Computed values

orthorhombic CSi7 (space group Amm2), +3.38% shear strain between [100] and [001] by SCAN+rVV10 => density of states within about 0.2 eV of the Fermi energy 0.062 states/eV per atom, energy relative to the unstrained structure 5.440 meV per atom, shear component of the stress tensor 2.968 GPa
cubic Ag2LiSi (space group Fm-3m) by AM05 => density of states within about 0.2 eV of the Fermi energy 0.236 states/eV per atom, mean carrier speed at the Fermi energy 11.18 10⁵ m/s
monoclinic CuHg2InTe4 (space group Cm), +2.4% biaxial strain in the (010) plane by DFT-PBEsol => volume 32.7 A^3/atom
orthorhombic AgAu2Cu (space group Pmm2) by DFT-PBEsol => enthalpy of formation 0.00 eV per atom
tetragonal Cu2MgSe4Sn (space group I-4), +3% shear strain between [110] and [001] by SevenNet-0 (machine-learned potential) => frequency of the lowest Γ-point optical mode (negative values denote imaginary frequencies) 47.17 cm-1
zircon dysprosium vanadate by HSE03 => calculated energy gap 3.69 eV; vs observed: band gap = 3.72 eV (powder, diffuse reflectance)
trigonal Ir2Pt (space group P-3m1) by optB88-vdW => density of states within about 0.2 eV of the Fermi energy 1.253 states/eV per atom, mean carrier speed at the Fermi energy 4.651 10⁵ m/s
triclinic BrI7O2W2 (space group P1) by BEEF-vdW => enthalpy of formation -0.80 eV per atom